With r²SCAN, we obtain for Zr3TiO6Te2 (Pm) (+1.6% biaxial strain in the (010) plane, other dimensions held) a calculated E$_g$^dir of 0.405 eV.

Calculations on a nanosheet of PtS$_2$ with HSE06@PBE yield a calculated E$_g$^dir of 2.787 eV.

Calculations on InAlO$_3$ (R3m, No. 160) with r2SCAN+rVV10 yield a calculated E$_g$^dir of 3.139 eV.

Calculations on GaSc2N3 (P3m1) with GGA-PBE yield a calculated E$_g$^dir of 0.885 eV.

With PBE0, we obtain for Sr$_2$ScBiO$_6$ (C2/c, No. 15) a calculated E$_g$^dir of 4.303 eV.

Calculations on LaYO$_3$ (P3m1, No. 156) (under biaxial strain of -3.6% in the (11-20) plane) with B3LYP yield a calculated E$_g$^dir of 6.174 eV.

Calculations on BaSrTi2O6 (P4/mmm) (+2.4% biaxial strain in the (100) plane, other dimensions held) with revPBE yield a calculated E$_g$^dir of 1.815 eV. As measured, BaSrTi2O6 (alloy, Pm-3m) has a smallest direct gap of 3.96 eV (film, optical transmittance).

With GW (G0W0 from PBEsol), we obtain for TiPtS$_4$ (P2/m, No. 10) a calculated E$_g$^dir of 1.349 eV.